DFT results

intermetallic CoAg₃Cu₂ (C2/m) by HSE06 -> computed energy band gap 0.0 eV
MoW₂Ge₃Si₃(110) (I4mm), 9.2 Å thick by HSE06 -> computed energy band gap 0.0 eV
In3Ga3P2As4 (Pm) by HSE06 -> computed energy band gap 1.0 eV
barium gold antimonide Ba₂AuSb (Fm3̄m), (110) slab, 14.3 Å thick by HSE06 -> computed energy band gap 0.8 eV
tantalum aluminum carbide Ta₂AlC (R3m) by r2SCAN+D3(BJ)-ATM+SOC -> computed energy band gap 0.0 eV [lab value: Ta2AlC (211 MAX phase, P63/mmc): band gap = 0 eV (a metal, no gap)]
hafnium titanium silicide Hf₃Ti₃Si₄ (Amm2) by HSE06 -> computed energy band gap 0.0 eV
intermetallic CaSc₄Pd₅(110) (P4/mmm), 4.7 Å thick by r2SCAN+D3(BJ)-ATM -> computed energy band gap 0.0 eV
ScNi2Ga (Fm-3m), (110) surface, 8.4 Å film by BEEF-vdW -> computed energy band gap 0.0 eV
intermetallic Ca₅ZnIn₄, (110)-oriented film, ~8 Å thick, outermost In replaced by Al by r2SCAN -> computed energy band gap 0.0 eV
Pd8Si2S (C2/m), (110) surface, 11.5 Å film by HSE06 -> computed energy band gap 0.0 eV
InSbS (Cm) by rev-vdW-DF2 -> computed energy band gap 0.5 eV
HgMg₂Se₂Te (Cmc2₁) by DD-RSH-CAM -> computed energy band gap 2.5 eV
SnGeS3 (P21/c), sheet, 2 layers by LDA -> computed energy band gap 1.6 eV [lab value: bulk SnGeS3 (P21/c): band gap = 2.23 eV]
CsSnF2Br (Cm), (010) surface, 10.7 Å film by HSE12s -> computed energy band gap 4.0 eV
Sr₃SeTe₂(010) (Immm), 13.0 Å thick by PBEsol -> computed energy band gap 1.7 eV
Pt₃Ge₂Si₂(001) (C2/m), 14.9 Å thick by HLE17 -> computed energy band gap 0.0 eV